pyrophanite (TiMnO3) (space group #148)
functional: r2SCAN+U
remark: without LO-TO splitting
highest optical phonon frequency at Γ: 676 1/cm
experiment: highest zone-centre phonon = 684 cm⁻¹ (ilmenite, ceramic, 300 K, Raman spectroscopy)

CrMnK3O8 (space group #160)
functional: r²SCAN
√⟨u²⟩ per Cartesian component for K at 298 K: 0.155 Å
√⟨u²⟩ per Cartesian component for Mn at 298 K: 0.122 Å
√⟨u²⟩ per Cartesian component for Cr at 298 K: 0.111 Å
√⟨u²⟩ per Cartesian component for O at 298 K: 0.169 Å

ordered Hg0.5Cd0.5Te (space group #115)
functional: HSE06 + spin-orbit coupling
300 K intrinsic carrier concentration: 3.1e+14 per cm³
600 K intrinsic carrier concentration: 7.6e+16 per cm³
900 K intrinsic carrier concentration: 6.4e+17 per cm³

AlSrSiN3 (space group #4)
functional: r²SCAN
√⟨u²⟩ per Cartesian component for Sr at 0 K: 0.039 Å
√⟨u²⟩ per Cartesian component for Al at 0 K: 0.041 Å
√⟨u²⟩ per Cartesian component for Si at 0 K: 0.038 Å
√⟨u²⟩ per Cartesian component for N at 0 K: 0.052 Å

HfLa2N2S2 (space group #139), valence-band holes
functional: r2SCAN + spin-orbit coupling
remark: The undoped crystal's own electrons and holes change the coefficient by 10 μV/K or more up to 10¹⁸ per cm³ at 900 K, and the second set's often at heavier doping and lower temperature too. Those values hang on the gap, and on giving electrons and holes the same relaxation time. r2SCAN usually makes a gap too narrow. HSE06 gives these bands a gap of 1.62 eV
maximum PF/τ at 900 K with a Seebeck coefficient of at least 100 μV/K in magnitude: 23 ×10¹⁰ W/(m K² s)

SnMnTeO6 (space group #163), at a temperature of 600 K
functional: r2SCAN+U
phonon frequency at 50% of cumulative κ_lat (grain size 100 nm): 84 1/cm
phonon frequency at 90% of cumulative κ_lat (grain size 100 nm): 263 1/cm

TiNa2Cl4 (space group #55)
functional: r2SCAN+U
average second-order on-site IFC of Na atoms: 30 N/m
average second-order on-site IFC of Ti atoms: 119 N/m
average second-order on-site IFC of Cl atoms: 59 N/m

CaNa5Br7 (space group #63)
functional: r2SCAN+rVV10
average second-order on-site IFC of Na atoms: 34 N/m
average second-order on-site IFC of Ca atoms: 58 N/m
average second-order on-site IFC of Br atoms: 45 N/m

Al4Sc2Sr6O15 (space group #5)
functional: r²SCAN
√⟨u²⟩ per Cartesian component for Sr at 0 K: 0.041 Å
√⟨u²⟩ per Cartesian component for Sc at 0 K: 0.040 Å
√⟨u²⟩ per Cartesian component for Al at 0 K: 0.042 Å
√⟨u²⟩ per Cartesian component for O at 0 K: 0.060 Å

AlAgS2 (space group #33)
functional: r²SCAN
remark: signs depend on the cell's orientation
r33^el: 0.65 pm/V
r42^el: -0.25 pm/V
r23^el: -0.26 pm/V
r51^el: -0.19 pm/V
r13^el: -0.20 pm/V

Pt2Ca2Ge (space group #15)
functional: r²SCAN
vibrational free energy F_vib at T = 50 K: 25 meV/atom
vibrational free energy F_vib at T = 100 K: 19 meV/atom
vibrational free energy F_vib at T = 200 K: -4 meV/atom
vibrational free energy F_vib at T = 298 K: -38 meV/atom
vibrational free energy F_vib at T = 600 K: -188 meV/atom
vibrational free energy F_vib at T = 1000 K: -446 meV/atom

NiAlCrO4 (space group P4122), at 300 K
functional: r2SCAN+U
phonon thermal conductivity (κ_ph): 44 W/m·K
isotopically pure lattice thermal conductivity: 45 W/m·K
phonon thermal conductivity for a grain size of 100 nm: 15 W/m·K
phonon thermal diffusivity D_ph: 15 mm²/s
isochoric heat capacity per unit volume: 2.99 MJ/(m³ K)
anharmonic linewidth/frequency (heat-capacity-weighted, %): 0.52